Computed values

Within HSEsol, the (001) orthorhombic zirconium monogermanide surface (Pnma) (thickness t = 13.4 Å) is found to have a density of states within about 0.2 eV of the Fermi energy of 0.405 states/eV per atom.

Tl2GeF6 (P-3m1) was studied in HSE06, where its calculated Eg equals 5.96 eV.

tetragonal ordered SrHf0.5Zr0.5O3 (P4/m) was studied in PBEsol, where its crystallographic density Dx equals 6.588 g cm⁻³, its unit cell dimension a equals 5.731 angstrom, its c equals 4.151 angstrom, its average bond length from Zr to its 6 closest atoms equals 2.082 angstrom and its average bond length from Hf to its 6 closest atoms equals 2.068 angstrom.

Within WC, ZnO2 (Pa-3) is found to have a calculated Eg of 2.26 eV. As measured, ZnO2 (Pa-3) has a band gap of 4.6 eV (nanostructure, optical absorption).

A neutral Hf vacancy (site 2 of 2) in Hf3Ti2C5 (Immm) (30-atom cell) was studied in r²SCAN, where its density of states within about 0.4 eV of the Fermi energy equals 0.258 states/eV per atom.

orthorhombic ordered FeSi1.75Ge0.25 (Imm2) was studied in optPBE-vdW, where its cell volume per atom equals 15.3 Å3/atom.

the (110) cubic Rh2MnSc surface (Fm-3m) (thickness t = 4.4 Å) was studied in PBEsol+SOC, where its calculated Eg equals 0.00 eV.

the (11-20) rhombohedral Ga5N2PAs2 surface (R3m) (thickness t = 5.5 Å) was studied in WC (remark: doubtful: the cell's symmetry or starting geometry may have kept it from a lower structure), where its calculated Eg equals 0.51 eV.

Within PBEsol, rhombohedral BiBaSbB2O7 (R3) is found to have a hole eff. mass (directional harmonic avg.) of 1.186 mₑ and a highest Γ-point phonon frequency of the simulation cell of 968.7 cm-1.

Within HSE06, C54 titanium digermanide (Fddd) is found to have a density of states within about 0.2 eV of the Fermi energy of 0.263 states/eV per atom.

The (10-11) surface of Co2Ag (P-3m1) (6.7 Å film) was studied in r²SCAN, where its density of states within about 0.2 eV of the Fermi energy equals 0.708 states/eV per atom, its spin polarisation in the vicinity of the Fermi level equals -63.31 % and its maximum spin magnetic moment on a single atom equals 2.032 μB.

Within optPBE-vdW, alpha-molybdenum diboride is found to have a density of states within about 0.4 eV of the Fermi energy of 0.523 states/eV per atom.

A neutral La vacancy (16-fold site) in La3Pt7Ag2 (C2/m) (36-atom cell, from the pure elements) was studied in HSE06 (remark: doubtful: it includes the strain energy of another functional's geometry), where its formation energy E_f equals 2.57 eV.

Within rVV10, Bi5SbS4Te5 (P3m1) is found to have an E_form of -0.30 eV atom⁻¹.

Within PBEsol0, a molybdenum atom occupying a vanadium lattice site (Mo_V) in α-copper(II) orthovanadate (substitution level 1/4) (remark: doubtful) is found to have a calculated max. energy gap near EF of 1.142 eV. In the lab, undoped Cu3V2O8 (P-1) shows a band gap of 2.18 eV (powder, diffuse reflectance).

Within PBEsol+DMFT, a cadmium atom occupying an indium lattice site (Cd_In) in monoclinic Zr2MnIn2S6 (C2/m) (substitution level 1/6) (remark: not the ground state) is found to have a largest long-lived d-shell local moment in the paramagnetic state of 4.717 μB and a largest instantaneous d-electron local moment of 4.748 μB.

Within PBEsol, tetragonal Al3AgCo2 (P4/mmm) is found to have a single-crystal elastic constant C33 of 161.7 GPa, a single-crystal elastic constant C44 of 85.60 GPa, a Poisson's ratio (Voigt–Reuss–Hill average) of 0.304, a speed of sound (longitudinal, polycrystalline) of 6.043 km/s, a S-wave velocity of the polycrystalline material of 3.207 km/s and a Debye characteristic temperature from elastic data of 456.0 K.

Within r²SCAN, Pd8CuAuIn6 (I4/mmm) is found to have an E_form of -0.47 eV atom⁻¹.

Within SevenNet-0 (machine-learned potential), Ge2TiSiO8 (Pmmm) is found to have a cell volume per atom of 9.5 Å3/atom.

Within HSE06, a neutral gold vacancy (V_Au) in tetragonal InCu2AuS4 (I-42m) (32-atom supercell, referenced to the pure elements) (remark: doubtful: it includes the strain energy of another functional's geometry) is found to have a formation energy E_f of 1.41 eV.

Within PET-OMat-S (machine-learned potential), monoclinic MoVAs4 (Cm) is found to have a cell volume per atom of 16.7 Å3/atom.

Within mBEEF, tetragonal USbAs (P4/nmm) (remark: doubtful: the cells may be in different spin or electronic states, so their differences needn't come from the stated change) is found to have a density of states within about 0.4 eV of the Fermi energy of 1.967 states/eV per atom, a spin polarisation in the vicinity of the Fermi level of 78.24 % and a maximum spin magnetic moment on a single atom of 1.768 μB.

A neutral arsenic vacancy (V_As) in tetragonal Al3AsSb2 (I-4m2) (54-atom host supercell) was studied in LDA (remark: doubtful), where its total spin magnetic moment of the cell equals 0.499 μB and its maximum spin magnetic moment on a single atom equals 0.084 μB.

the (11-20) trigonal Ta3HfC2As2 surface (P3m1) (thickness t = 6.6 Å) was studied in HSE06, where its E_vac − EF equals 4.16 eV.